Calculated properties

| Compound | Space group | Case | Functional | Remark | Result | observed |
|---|---|---|---|---|---|---|
| BiSbTe$_3$ | - | 2D sheet | PBEsol | - | average in-plane Young's modulus of the sheet 54.98 N/m | - |
| MoAg | Cmmm | biaxially strained by -1% in the (100) plane | PBE | doubtful | a-axis length 3.525 angstrom; unit cell dimension b 3.998 angstrom; lattice parameter c 4.652 angstrom; largest Ag–ligand distance in the first coordination shell 3.067 angstrom; lattice strain perpendicular to the (100) planes 1.731 % | - |
| NbWS$_3$Te | P3m1 | - | LDA | doubtful: it includes the strain energy of another functional's geometry | formation energy from the elements -0.9 eV/atom | - |
| SnSb$_2$Te$_4$ | - | 2D sheet, -0.8% in-plane biaxial strain | HSE06 | doubtful: the step to a band edge, which was taken from another method's bands, may not hold here | calculated E$_{gap}$ 0.8 eV | - |
| WZ InAs | - | - | LDA | doubtful | c$_{44}$ 21.99 GPa; Poisson's ratio (Voigt–Reuss–Hill average) 0.313; estimated Vickers hardness (empirical correlation) 3.862 GPa; longitudinal wave velocity of the polycrystalline aggregate 4.076 km s⁻¹; polycrystalline shear wave velocity 2.125 km s⁻¹; θ$_D$^el 233.6 K | InAs (F-43m): Poisson's ratio 0.3, Knoop hardness 4.22 GPa, longitudinal speed of sound 4.28 km/s, transverse speed of sound 2.35 km/s; InAs (zinc blende, F-43m): Debye temperature 247 K |
| Fe6CuSn4 | R-3m | at 20 GPa | RPBE | - | mean density of states in a window of roughly ±0.4 eV centred on E$_F$ 0.637 states/eV per atom; spin polarization P close to the Fermi level -29.98 %; maximum atom-resolved spin moment 1.952 μ_B | - |
| Ba2Si3Ge | Imm2 | - | LDA+SOC | - | mean density of states in a window of roughly ±0.2 eV centred on E$_F$ 0.320 states/eV per atom | - |
| Sb2Se2Te | - | sheet, -1.5% biaxial strain in its plane | r2SCAN | - | lowest ω$_{opt}$(Γ) (< 0 if imaginary) 53.61 cm-1 | - |
| TiCl4 | P2/c | on the lattice of HfCl4 | HSE06 | - | calculated E$_{gap}$ 3.7 eV | - |
| ordered Sc$_{0.75}$Al$_{0.25}$N | R-3m | - | PET-OMat-S (machine-learned potential) | - | G$_{Hill}$ 137.9 GPa; VRH-averaged elastic modulus E 337.1 GPa; c$_{11}$ 399.7 GPa; c$_{12}$ 114.8 GPa; c$_{13}$ 87.89 GPa; c$_{33}$ 439.9 GPa | - |
| ordered In$_{1.5}$Al$_{0.5}$O$_3$ | Cm | - | PBEsol | - | hole effective mass (harmonic mean over directions) 1.545 m_e | - |
| PdFe | Pm-3m | using the CoFe cell parameters | EAM (force field) | - | G$_{Hill}$ 90.91 GPa; VRH-averaged elastic modulus E 251.8 GPa; c$_{11}$ 405.3 GPa; c$_{12}$ 343.4 GPa; c$_{44}$ 179.8 GPa; Poisson's ratio (Voigt–Reuss–Hill average) 0.385 | - |
| ZrSiO$_4$ | P-4m2 | - | PBE | - | hole effective mass (harmonic mean over directions) 1.932 m_e | - |
| ordered Hf$_{0.75}$Zr$_{0.25}$Se$_2$ | P-1 | - | r²SCAN+rVV10 | - | hole effective mass (harmonic mean over directions) 0.321 m_e | - |
| NbMoN$_2$ | Imm2 | biaxially strained by +3% in the (001) plane | MACE-MPA-0 (machine-learned potential) | - | atomic volume 11 Å³ per atom | - |
| matlockite-type CaFI | P4/nmm | - | PET-MAD-S 1.6 (machine-learned potential) | - | atomic volume 24 Å³ per atom | - |
| HfZr$_2$Al$_2$N$_5$ | R-3m | - | PET-MAD-S 1.6 (machine-learned potential) | without LO-TO splitting | top zone-centre optical mode 718 cm-1 | - |
| TiVO4 | I-4m2 | -0.75% biaxial strain in the (001) plane | LDA | - | atomic volume 11 Å³ per atom | - |
| ordered In$_{0.75}$Ga$_{0.25}$Te | I422 | biaxially strained by +2.25% in the (001) plane | PBEsol | - | atomic volume 30 Å³ per atom | - |
| SnSi5 | C2/m | - | HSE06 | - | calculated minimum direct band gap 0.698 eV | - |
| eta-AuSn$_4$ | Ccce | biaxially strained by +0.5% in the (001) plane | MACE-MPA-0 (machine-learned potential) | - | strain energy per atom 0.282 meV atom⁻¹; average in-plane stress (tensile positive) 0.341 GPa | - |
| VSiC$_2$ | P6$_3$mc | -0.75% uniaxial strain parallel to [1-100] | r2SCAN | - | mean lateral strain ε$_{lat}$ 0.170 % | - |
| Rb$_2$Hf$_2$O$_5$ | P4/mmm | - | PBEsol | - | compression modulus 96 GPa | - |
| ordered Sn$_{0.5}$Ge$_{2.5}$N$_4$ | F-43m | +0.8% uniaxial strain parallel to [001] | PET-MAD-S 1.6 (machine-learned potential) | - | strain energy per atom 0.448 meV atom⁻¹; uniaxial tensile stress (negative in compression) 1.738 GPa | - |